First-principles data

[DFT-r2SCAN] Y7Ge in Fm-3m: volume per atom = 29.9 Å^3/atom
[r2SCAN+U] MnZnO2 in I-42m: volume per atom = 12.5 Å^3/atom
[DFT-r2SCAN] WSnRaO6 in P6_3/mmc: volume per atom = 13.9 Å^3/atom
[DFT-r2SCAN] MoTi2N4 in Cmcm: volume per atom = 9.9 Å^3/atom
[r2SCAN+U] Mg2Cd5FeSn4O16 in C2: volume per atom = 13.1 Å^3/atom
[r2SCAN+rVV10] TiFeAsSe2 in P2/m: volume per atom = 18.0 Å^3/atom
[r2SCAN+rVV10] MnCuOSe in P2/c: volume per atom = 16.8 Å^3/atom
[DFT-r2SCAN] Co2TaB4 in Immm: volume per atom = 8.3 Å^3/atom
[DFT-r2SCAN] AgNaSiF6 in C2/m: volume per atom = 13.6 Å^3/atom
[DFT-r2SCAN] B2S3 in Cc: volume per atom = 39.0 Å^3/atom [observed: B2S3 (P21/c): volume 20.04 Å³/atom (diffraction)]
[r2SCAN+rVV10] Sb3Te5 in P-3m1: volume per atom = 32.8 Å^3/atom
[r2SCAN+rVV10] ordered Hg0.4Cd0.6Se in Cmc2_1: volume per atom = 28.6 Å^3/atom
[DFT-r2SCAN] Sn5Zr3Ba4O20 in R-3m: volume per atom = 13.8 Å^3/atom
[DFT-r2SCAN] In4NiC2 in P-3, spin-paired calculation: volume per atom = 19.5 Å^3/atom
[DFT-r2SCAN] ZrLaO2 in P1: volume per atom = 16.7 Å^3/atom
[DFT-r2SCAN] Y3GeO7 in C222_1: volume per atom = 12.6 Å^3/atom
[r2SCAN+rVV10] SnGaNa in F-43m: volume per atom = 24.7 Å^3/atom
[r2SCAN+rVV10] Sc4Se5 in C2/c: volume per atom = 21.9 Å^3/atom
[DFT-r2SCAN] InMg2AgS4 in Cm: volume per atom = 23.6 Å^3/atom
[r2SCAN+rVV10] RhMo2Te4 in P-1: volume per atom = 21.9 Å^3/atom
[DFT-PBEsol] Al2Co3 in I4/mmm: volume per atom = 11.2 Å^3/atom
[DFT-r2SCAN] Pd5Se8 in F-43m: volume per atom = 22.2 Å^3/atom
[DFT-r2SCAN] ScCu3 in Pm-3m: volume per atom = 14.3 Å^3/atom
[DFT-r2SCAN] Ni5La12Ca3N15 in P2: volume per atom = 17.3 Å^3/atom